compound & symmetry & case & theory & remark & result & measured \\
\hline
Cu$_{3}$Se$_{2}$ & Cm, monoclinic & neutral Cu vacancy defect (8-fold site), Cu-rich limit, 30-atom supercell & MACE-MPA-0 (machine-learned potential) & - & formation energy 0.23 eV & - \\
InSb & - & film, in (110) orientation,, about 9 Å thick, with arsenic in place of the outermost antimony & HSE06@PBE & - & calculated band gap 0.94 eV & - \\
Sn4AsP3 & Pm-3m & - & PET-OMAD-S (machine-learned potential) & - & transverse speed of sound in a polycrystal 2.542 km/s; elastic Debye temperature 303.0 K & - \\
PdNiAuAg & Cm, monoclinic & Cu substitutional on Pd, x_Cu = 11.1% & PBE & - & net spin moment of the cell 3.741 μB; largest spin moment on one atom 0.467 μB & - \\
rock-salt HfN & Fm-3m & (001) surface, 9.0 Å film & PBEsol & - & surface energy 1.76 J/m² & - \\
C54 TiSi$_{2}$ & Fddd, orthorhombic & - & r²SCAN & doubtful: it includes the strain energy of another functional's geometry & formation energy -0.52 eV per atom & formation enthalpy -170.9 kJ/mol (powder, high-temperature calorimetry) \\
MgAl$_{2}$N$_{2}$(11$\bar{2}$0) & R$\bar{3}$m, rhombohedral & 9.1 Å thick & HSE06 & - & calculated band gap 1.49 eV & - \\
CoCuSi$_{2}$(100) & Pmn2$_{1}$, orthorhombic & 3.4 Å thick & SevenNet-0 (machine-learned potential) & - & surface energy 1.23 J/m² & - \\
Na$_{2}$AuSn & F$\bar{4}$3m, cubic & - & PBEsol & - & density of states within about 0.4 eV of the Fermi level 0.335 states/eV per atom & - \\
Y$_{3}$AlO$_{6}$ & R3, rhombohedral & Co substitutional on Al, 1 out of 4 & PBEsol & doubtful & net spin moment of the cell 4 μB; largest spin moment on one atom 2.916 μB & - \\
NaLuS2 & R-3m & (11-20) surface, 7.7 Å film & HSE06@PBE & - & calculated smallest direct gap 3.670 eV & - \\
V$_{2}$CO$_{2}$ & I$\bar{4}$m2, tetragonal & - & LDA & - & magnetic moment 0.09 μB per atom & - \\
hcp Ru(0001) & P6$_{3}$/mmc, hexagonal & 10.6 Å thick & PBE & - & calculated band gap 0.00 eV & bulk Ru (hexagonal, P63/mmc): band gap 0 eV (a metal, no gap) \\
Ge3Si3N8 & C2 & B substituting for Si (site 2 of 2), 1 in 6 & WC & - & calculated widest gap near the Fermi level 2.585 eV; calculated gap between filled and empty levels 0.000 eV & - \\
TiB & Pnma & (001) surface, 9.1 Å film & SCAN & doubtful: it includes the strain energy of another functional's geometry & surface energy 3.31 J/m² & - \\
3C-Ag(001) & - & 12.4 Å thick & LDA & doubtful: it includes the strain energy of another functional's geometry & surface energy 1.25 J/m² & Ag (Fm-3m): mean surface energy 1.14 J/m² \\
Pd$_{2}$Ni$_{3}$ & C2/m, monoclinic & - & PET-OMat-S (machine-learned potential) & without LO-TO splitting & highest zone-center phonon 248 cm⁻¹ & - \\
Mn$_{2}$Al$_{5}$(100) & P4/mbm, tetragonal & 13.2 Å thick & PBE & - & mean distance to the nearest neighbour 2.598 Å; distance between the film's outermost nuclei 12.61 Å; shortest distance between two atoms 2.538 Å & - \\
Al$_{3}$GaO$_{6}$ & R3, rhombohedral & - & SevenNet-0 (machine-learned potential) & - & highest zone-centre vibration of the computed cell 699.4 cm⁻¹; energy of mixing from Al2O3 and Ga2O3 in the R-3c structure 1.264 meV/atom & - \\
W$_{2}$RuIrO$_{8}$ & Cmm2, orthorhombic & neutral O vacancy defect (site 1 of 4), 24-atom host supercell & PBEsol & doubtful & density of states within about 0.4 eV of the Fermi level 0.377 states/eV per atom & - \\
NbWS$_{3}$Se & Cm, monoclinic & two-dimensional (2D) nanosheet, number of layers: 2 & PBE+D3(BJ) & - & mean distance to the nearest neighbour 2.440 Å; height between the outermost atoms 9.387 Å; mean spacing of the layers 5.999 Å & - \\
HfZrS4 & C2/m & sheet, 2 layers & r2SCAN+D3(BJ) & - & electron affinity 5.24 eV & - \\
Fe$_{3}$Co$_{2}$Ni(110) & P4/mmm, tetragonal & 8.1 Å thick & PBE & - & density of states within about 0.2 eV of the Fermi level 0.714 states/eV per atom; spin polarisation near the Fermi level -55.55 %; largest spin moment on one atom 2.954 μB & - \\
CaCd2C3N6 & C2/m & (010) surface, 5.3 Å film & PBE0@PBE & - & electron affinity 2.12 eV & - \\